First-principles data

| Compound | Symmetry | Case | experimental value | Functional | Remark | Calculated band gap [eV] |
|---|---|---|---|---|---|---|
| Al4P2AsSb | No. 38 | (001)-plane biaxial strain: +1.5% | - | M06-2X | - | 3.46 |
| rock-salt SrTe | - | - | smallest direct gap 3.6 eV (optical spectroscopy) | TASK | - | 3.18 |
| MgZn2O3 | No. 119 | under 8 GPa | MgZn2O3 (alloy, P63mc): band gap 3.99 eV (film, optical transmission) | r²SCAN | - | 2.08 |
| ZrTi2TaGe2 | P4mm | - | - | HSE06 | - | 0.00 |
| PNO | No. 145 | - | - | HSE06 | - | 7.15 |
| monoclinic Ga2S3 | No. 9 | - | band gap 3.2 eV | DD-RSH-CAM | - | 3.54 |
| Nb4GePN2 | No. 187 | - | - | HISS | - | 0.00 |
| Ga4AlNSb4 | No. 160 | - | - | PBEsol | - | 0.00 |
| rock-salt CaO | - | - | band gap 7.0 eV (NaCl type, approximate value) | PBE0-1/3 | - | 6.88 |
| Ta2Co | No. 140 | +2% (110) biaxial strain, out-of-plane dimension fixed | unstrained Ta2Co (C16, I4/mcm): band gap 0 eV (a metal, no gap) | MS0 | - | 0.00 |
| RbPtO6I | No. 149 | - | - | CAM-B3LYP | - | 7.00 |
| BaBi2Al2O7 | No. 155 | - | - | HSE06 | - | 4.64 |
| Hf2PdN | No. 194 | - | - | mBEEF | - | 0.00 |
| Pb3S2Se | C2/c | - | - | WC | - | 0.31 |
| CaLaAsSe | No. 160 | - | - | HSE06 | - | 1.33 |
| rutile MoO2 | No. 136 | sheared by +3.6% between the [110] and [001] axes | - | HSE06 | - | 0.00 |
| InAl2P2As | I-4m2 | - | - | HSEsol | - | 2.09 |
| AgBSe2 | I-42d | - | - | HSE06 | - | 2.65 |
| InGa2P2As | No. 8 | - | - | r²SCAN | - | 1.31 |
| Cu2Ni | Cmcm | on the lattice of Cu2Al | - | HSE06 | - | 0.00 |
| B3N2As | No. 119 | -3.6% uniaxial strain parallel to [001] | - | GFN1-xTB (tight binding) | - | 3.19 |
| Ga3AlNAs3 | No. 156 | - | - | HSE06 | - | 0.00 |
| Na2TlInCl4 | No. 10 | - | - | revM06 | - | 4.66 |
| Mg2Zn3Te5 | No. 119 | +1.5% uniaxial strain parallel to [110] | - | HSE12s | - | 2.49 |
| Ca3BN3 | No. 123 | - | - | rSCAN | - | 0.82 |
| CdHg2Zn3S6 | P3m1 | - | - | HSE06 | - | 1.28 |
| YInCO | No. 166 | - | - | optB86b-vdW | - | 0.47 |
| NaRhBr6 | No. 148 | - | - | rMS-RPBEl | - | 0.00 |
| InGaBi2O8 | No. 2 | - | - | LDA | doubtful: the gap is so narrow that the bands may be crossed or inverted | 0.02 |
| β-cristobalite-type GeO2 | I-42d | - | GeO2 (rutile, P42/mnm): band gap 4.68 eV (10 K, optical absorption) | GW (G0W0 from r2SCAN) | - | 6.86 |
| CsNaCrCl6 | P312 | - | - | HSE06 | doubtful: the run may have ended in a false, metastable or unconverged electronic or spin state | 0.00 |
| CuAl2AsTe2 | No. 119 | - | - | HSE06 | - | 1.73 |